Calculated properties

## trigonal MgHf2Ni4Al intermetallic (space group P-3m1, trigonal)
DFT-HSE06 results
remark: doubtful: it includes the strain energy of another functional's geometry
E_form: -0.47 eV/atom

## alpha-trizinc divanadate, iron on the zinc site (site 1 of 2), 1 in 6
PBEsol+DMFT results
long-time d-shell moment in the paramagnet (maximum over sites): 3.805 μB
max. d-shell μ_inst: 3.838 μB

## monoclinic Rh5Cu intermetallic (space group C2/m, monoclinic)
DFT-HSE06 results
mean density of states in a window of roughly ±0.2 eV centred on E_F: 0.988 states/eV per atom

## cubic BaCuAs (barium copper arsenide) (space group P213, cubic), neutral barium interstitial, 24-atom cell, from the pure elements
WC results
remark: doubtful: it includes the strain energy of another functional's geometry
formation enthalpy: 3.32 eV

## hexagonal IrZn2Ge (iridium zinc germanide) (space group P63/mmc, hexagonal), (0001)-oriented surface, 12.3 Å film
rev-vdW-DF2 results
remark: doubtful: it includes the strain energy of another functional's geometry
surface energy σ: 1.35 J/m^2

## InAlO3, (100) film, about 10 Å thick (on the ordered crystal's own axes)
DFT (LDA) results
calculated minimum direct band gap: 1.687 eV

## tetragonal CaMg2Au2 intermetallic (space group I4/mmm, tetragonal), lithium on the magnesium site, 1 in 10
PET-OMat-S (machine-learned potential) results
substitution energy E_sub: 0.05 eV

## tetragonal Ti2Mn2Ir2ZnAl (space group P-4m2, tetragonal), neutral titanium-site vacancy (site 2 of 2), 32-atom cell, from the pure elements
r2SCAN+rVV10 results
remark: doubtful: it includes the strain energy of another functional's geometry
formation enthalpy: 0.59 eV

## orthorhombic Ca2Rh4InGa3 intermetallic (space group C222, orthorhombic), barium on the calcium site, 1 in 6
DFT-PBEsol results
substitution energy E_sub: 0.52 eV

## monoclinic Zn3CdSi4As8 (space group C2, monoclinic)
DFT-r2SCAN results
mean atomic volume: 22.1 Å³ per atom

## monoclinic lutetium disilicate (space group C2/m, monoclinic), rhodium on the silicon site, 1 in 6
DFT-HSE06 results
lattice parameter along the a axis: 6.698 Å
lattice constant b: 8.902 Å
c-axis length: 4.869 Å
average distance from the dopant site to its 4 nearest neighbors: 1.880 Å
atomic volume change ΔΩ/Ω_0: 2.440 %

## AlSb (space group P42/mnm), (100) surface, 15.0 Å film
optPBE-vdW results
IP: 5.24 eV
expt.: AlSb (phase not stated): ionisation energy = 5.22 eV (photothreshold)

## monoclinic Mo2SSeTe2 (space group C2/m, monoclinic)
PET-MAD-S 1.6+D3(BJ) (machine-learned potential) results
softest optical mode frequency at q = 0 (negative if unstable): 19.57 1/cm

## huanzalaite (magnesium tungsten oxide), iridium on the tungsten site, 1 in 8
HSEsol results
calculated largest E_g near the Fermi energy: 2.308 eV
calculated E_LUMO − E_HOMO: 2.308 eV
net magnetic moment of the simulation cell (spin only): 3 μB
expt.: undoped MgWO4 (wolframite, P2/c): band gap = 4.06 eV (direct, optical absorption)

## tetragonal TiNbSe (titanium niobium selenide) (space group P4/nmm, tetragonal), phosphorus on the selenium site, 1 in 8
r2SCAN+D3(BJ) results
mean density of states in a window of roughly ±0.4 eV centred on E_F: 0.611 states/eV per atom

## hexagonal SrAg2Al3 intermetallic (space group P6/mmm, hexagonal)
r2SCAN+D3(BJ) results
mean density of states in a window of roughly ±0.4 eV centred on E_F: 0.254 states/eV per atom

## WZ aluminium arsenide
DFT-PBEsol results
mean atomic volume: 22.8 Å³ per atom
expt.: AlAs (F-43m): volume = 22.67 Å³/atom (diffraction)

## RhPdZnGa intermetallic, slab model of the (110) surface, about 8 Å thick, with Cd for the outermost Ga
DFT-PBEsol results
average nearest-neighbor distance ⟨d_NN⟩: 2.540 Å
thickness t measured between outermost atomic centres: 7.128 Å
nearest-neighbour separation between a substitutional atom and the host film: 2.708 Å

## rhombohedral NbV2C2 (niobium vanadium carbide) (space group R-3m, rhombohedral)
DFT-r2SCAN results
lattice parameter along the a axis: 3.022 Å
c-axis length: 21.10 Å

## tetragonal HfRh2Ga intermetallic (space group I4/mmm, tetragonal)
HSE03 results
mean density of states in a window of roughly ±0.4 eV centred on E_F: 0.223 states/eV per atom

## tetragonal YLu5Ru4Ni2 intermetallic (space group I4/mmm, tetragonal)
vdW-DF2 results
remark: doubtful: it includes the strain energy of another functional's geometry
Y3Ru2Ni–Lu3Ru2Ni mixing energy (P4/mmm endmembers as reference): 2.680 meV per atom

## orthorhombic BeSiN2 (space group Pna21)
DFT-HSE06 results
lattice parameter along the a axis: 4.963 Å
lattice constant b: 5.729 Å
c-axis length: 4.660 Å
expt.: a = 4.977, b = 5.747, c = 4.674 Å (diffraction, on the paper's own axes)

## triclinic Cd5Hg2Se7 (cadmium mercury selenide) (space group P1, triclinic)
DFT-HSE06 results
calculated largest E_g near the Fermi energy: 0.973 eV
calculated E_LUMO − E_HOMO: 0.973 eV

## monoclinic Ti6C3N2 (110) surface (space group C2/m, monoclinic), 4.3 Å film
DFT-r2SCAN results
WF: 3.03 eV